Simulation summary

crystal, space group, system, experiment, method, theoretical band gap Eg [eV]
GaAlNP, Pmc21, under 9 GPa, -, DFT-HSE06, 1.18
delafossite PdCoO2, R-3m, "uniaxial strain ∥ [1-100]: +1.5%, transverse dimensions constant", "unstrained PdCoO2 (R-3m): band gap = 0 eV (a metal, no gap)", mTASK, 0.00
inverse Heusler Mn2RuSn, -, -, -, r2SCAN+rVV10, 0.00
hafnium niobium carbide HfNb3C4, Cmmm, -, -, r2SCAN+D3(BJ), 0.00
Ag3AsO4, P-43n, "(001) biaxial strain, ε∥ = +3%, ε⊥ = 0", "unstrained Ag3AsO4 (P-43n): band gap = 1.55 eV (powder, diffuse reflectance)", SCAN, 0.00
Pb3SSe2, C2/m, -, -, B1WC, 0.85
CsRbK2Cd4As4, C2/m, uniaxial strain ∥ [001]: -1.2%, -, LC-ωPBE, 5.27
Cs2HgGeSe4, I-42m, -, -, r2SCAN50+SOC, 4.73
niobium tantalum titanium silicide Nb2TaTiSi2, Immm, -, -, HSE03, 0.00
Ga2S2Te, I41md, -, -, DFT-HSE06, 3.06
CsLi2TeBr, I4mm, -, -, r2SCAN-L, 3.03
LiAl2BiO6, R3, -, -, QSGW, 3.90